{"compound": "LiGaO2", "space_group": "#166", "measured": "LiGaO2 (Pna21): volume 10.75 Å³/atom (diffraction)", "method": "SevenNet-0 (machine-learned potential)", "cell volume per atom [Å³/atom]": 11.2}
{"compound": "MoP", "space_group": "Pnma", "measured": "MoP (P-6m2): volume 14.35 Å³/atom (diffraction)", "method": "DFT-r2SCAN", "cell volume per atom [Å³/atom]": 14.5}
{"compound": "ZnGaNO", "space_group": "#26", "method": "DFT-r2SCAN", "cell volume per atom [Å³/atom]": 11.7}
{"compound": "Ba2Cu", "space_group": "#38", "method": "DFT-r2SCAN", "cell volume per atom [Å³/atom]": 43.3}
{"compound": "ScTiIrGa", "space_group": "P4mm", "method": "DFT-r2SCAN", "cell volume per atom [Å³/atom]": 16.5}
{"compound": "InSb-IV", "space_group": "Cmcm", "system": "+1.2% uniaxial strain along [100]", "measured": "unstrained InSb (F-43m): volume 33.98 Å³/atom (diffraction)", "method": "DFT-r2SCAN", "cell volume per atom [Å³/atom]": 28.9}
{"compound": "Pd5Ag2Cu", "space_group": "#139", "method": "DFT-PBEsol", "cell volume per atom [Å³/atom]": 14.7}
{"compound": "RbAlGeBr6", "space_group": "#149", "method": "DFT-r2SCAN", "cell volume per atom [Å³/atom]": 35.2}
{"compound": "Mg5Cu3", "space_group": "#65", "method": "DFT-r2SCAN", "cell volume per atom [Å³/atom]": 16.7}
{"compound": "Hf5Se", "space_group": "#12", "method": "DFT-PBEsol", "cell volume per atom [Å³/atom]": 20.3}
{"compound": "GaAlAsSb", "space_group": "#25", "system": "-1.6% (001) biaxial strain", "method": "MACE-MPA-0 (machine-learned potential)", "cell volume per atom [Å³/atom]": 26.1}
{"compound": "MoGeAs", "space_group": "#153", "method": "optB88-vdW", "cell volume per atom [Å³/atom]": 16.2}
{"compound": "As2SSe2", "space_group": "#166", "system": "-0.75% (0001) biaxial strain", "method": "SevenNet-l3i5+D3(BJ) (machine-learned potential)", "cell volume per atom [Å³/atom]": 20.5}
{"compound": "SnAs4Se7", "space_group": "P-3m1", "method": "r²SCAN+rVV10", "cell volume per atom [Å³/atom]": 23.6}
{"compound": "half-Heusler TiPtGe", "system": "under 3 GPa pressure", "method": "DFT (LDA)", "cell volume per atom [Å³/atom]": 16.6}
{"compound": "Ga2Sb2TeS3Se2", "space_group": "#1", "method": "MACE-MPA-0 (machine-learned potential)", "cell volume per atom [Å³/atom]": 31.4}
{"compound": "Na2InAsIBr5", "space_group": "#1", "method": "DFT (LDA)", "cell volume per atom [Å³/atom]": 30.5}
{"compound": "Zr4V2CN5", "space_group": "P3m1", "method": "DFT-PBEsol", "cell volume per atom [Å³/atom]": 10.8}
{"compound": "Ga4PAs2Bi", "space_group": "#38", "method": "rev-vdW-DF2", "cell volume per atom [Å³/atom]": 24.8}
{"compound": "BaPO3", "space_group": "#160", "method": "DFT-r2SCAN", "cell volume per atom [Å³/atom]": 25.2}
{"compound": "MgCdInBi", "space_group": "#47", "method": "DFT-HSE06", "cell volume per atom [Å³/atom]": 25.7}
{"compound": "Ta3Nb2Au", "space_group": "#123", "method": "r²SCAN+SOC", "cell volume per atom [Å³/atom]": 17.8}
{"compound": "Hf2TaIrO8", "space_group": "#35", "method": "DFT-r2SCAN", "cell volume per atom [Å³/atom]": 12.0}
{"compound": "KNa4CuO2Se", "space_group": "#123", "system": "under uniaxial strain of +3% in the [001] direction", "method": "MACE-MPA-0+D3(BJ) (machine-learned potential)", "cell volume per atom [Å³/atom]": 21.2}
{"compound": "BaSn2", "space_group": "#164", "measured": "volume 34.65 Å³/atom (293 K, diffraction)", "method": "GAM", "cell volume per atom [Å³/atom]": 39.5}
{"compound": "K2BiOF5", "space_group": "I4mm", "method": "PBE0", "cell volume per atom [Å³/atom]": 19.8}
{"compound": "Pd3Au", "space_group": "I4/mmm", "system": "-2.25% biaxial strain in the (100) plane", "method": "DFT-r2SCAN", "cell volume per atom [Å³/atom]": 15.4}
{"compound": "MgZnO2", "space_group": "Cmmm", "system": "at 4.5 GPa", "method": "DFT-r2SCAN", "cell volume per atom [Å³/atom]": 11.9}
{"compound": "MgCu2O4", "space_group": "#53", "method": "DFT-r2SCAN", "cell volume per atom [Å³/atom]": 10.4}
{"compound": "SnSi4Ge2C", "space_group": "#6", "method": "DFT-r2SCAN", "cell volume per atom [Å³/atom]": 19.5}
{"compound": "Ca3AuN", "space_group": "Pm-3m", "system": "+2.4% uniaxial strain along [001]", "measured": "unstrained Ca3AuN (Pm-3m): volume 22.42 Å³/atom (diffraction)", "method": "HSE12s", "cell volume per atom [Å³/atom]": 22.9}
{"compound": "BaLu2O4", "space_group": "#227", "method": "MACE-MPA-0 (machine-learned potential)", "cell volume per atom [Å³/atom]": 16.8}